Computed values

* In2Sc3P3N2 (C2/m): r2SCAN crystal density 4.698 g/cc, ⟨dNN⟩ 2.373 Å, lattice constant a 12.03 Å, cell parameter along the b axis 3.414 Å, c-axis lattice parameter 9.227 Å, lattice angle β of the conventional cell 115.1 deg
* Cl6 Pb2 Rb1 Tl1 (R3, #146): PBEsol theoretical electronic band gap 2.79 eV
* ordered Sn0.75Si0.25STe (P1, #1): HSE06+D3(BJ) mean atomic volume 29.6 Å3/atom
* O4 Sc1 Y1 (Cm, #8), at 9 GPa: PET-OMAD-S (machine-learned potential) lowest Γ-point phonon frequency excluding acoustic modes (imaginary reported as negative) 168.3 cm-1
* α-ThSi2-type LaGe2: r2SCAN mean atomic volume 24.1 Å3/atom
* V6CrMo3 (Amm2): PBEsol mean atomic volume 13.4 Å3/atom
* Ca1 In2 P2 (R-3m, #166): r2SCAN lowest Γ-point phonon frequency excluding acoustic modes (imaginary reported as negative) 65.31 cm-1, lattice thermal conductivity (κxx + κyy + κzz)/3 at 300 K 7.257 W/(m K), in-plane (⊥ c) lattice thermal conductivity at 300 K 7.348 W/(m K), lattice thermal conductivity κL along c at 300 K 7.074 W/(m K), lattice thermal conductivity (κxx + κyy + κzz)/3 at 300 K with one isotope per element 7.283 W/(m K)
* ordered Mg0.25Cd0.75Te0.5S0.25Se0.25 (Pm, #6): r2SCAN mean atomic volume 30.4 Å3/atom
* Co1 Hf1 Zn1 (Cmcm, #63): r2SCAN (remark: without LO-TO splitting) highest phonon wavenumber at q = 0 (without LO–TO splitting) 265 cm-1
* Cu1 Ga1 Mn1 (P6_3/mmc, #194), (11-20) plane strained biaxially by +2.4%: PBEsol mean atomic volume 13.1 Å3/atom
* LuTaSe4 (P2/c), -3% uniaxial strain along [010], other dimensions held: DD-RSH-CAM theoretical smallest direct gap 1.252 eV
* Au1 Cu1 Ga2 Se4 (I-4, #82): r2SCAN+D3(BJ) enthalpy of formation -0.45 eV per atom
* Fe3 V1 Zr2 (R-3m, #166): r2SCAN (remark: doubtful; without LO-TO splitting) highest phonon wavenumber at q = 0 (without LO–TO splitting) 318 cm-1
* Mo1 N1 Ta1 (P4/nmm, #129): r2SCAN crystal density 13.06 g/cc, ⟨dNN⟩ 2.193 Å, lattice constant a 3.076 Å, c-axis lattice parameter 7.821 Å, Ta-site bond length averaged over the 5 nearest neighbours 2.214 Å [observed: a = 3.081, c = 7.8 Å (Z phase, filled θ-CuTi type)]
* kotulskite (PdTe) (P63/mmc), +2.4% biaxial strain in the (10-10) plane: sX-LDA theoretical electronic band gap 0.00 eV [observed: unstrained PdTe (P63/mmc): band gap 0 eV (a metal, no gap)]
* S2 Se4 Sn3 (P-3m1, #164): r2SCAN+D3(BJ) lowest Γ-point phonon frequency excluding acoustic modes (imaginary reported as negative) 19.12 cm-1
* C1 Ca2 F2 N2 (P-3m1, #164): PBEsol mean atomic volume 14.0 Å3/atom
* Ag3 Cl2 I2 Na1 (C2, #5): SG4 electron effective mass m* 0.27 m₀
* As1 Cl1 S1 (P3m1, #156): rev-vdW-DF2 theoretical smallest direct gap 1.502 eV
* MnCo2Sn (Fm-3m), +1.12% shear strain between [110] and [001]: r2SCAN lowest Γ-point phonon frequency excluding acoustic modes (imaginary reported as negative) 206.0 cm-1
* ordered Mg0.5Cd0.25Zn0.25O (P-4m2, #115): PBEsol lowest Γ-point phonon frequency excluding acoustic modes (imaginary reported as negative) 76.20 cm-1, average electronic part of the relative permittivity 4.192, lattice thermal conductivity (κxx + κyy + κzz)/3 at 300 K 20.75 W/(m K), in-plane (⊥ c) lattice thermal conductivity at 300 K 25.92 W/(m K), lattice thermal conductivity κL along c at 300 K 10.43 W/(m K), lattice thermal conductivity (κxx + κyy + κzz)/3 at 300 K with one isotope per element 22.02 W/(m K)
* Ag3 Au1 Nb1 (Cm, #8): r2SCAN+SOC theoretical electronic band gap 0.00 eV
* Ag2 Se2 Sr1 (I4/mmm, #139): r2SCAN mean atomic volume 23.6 Å3/atom
* MgBiSbF12 (P1): r2SCAN+D3(BJ) theoretical electronic band gap 3.54 eV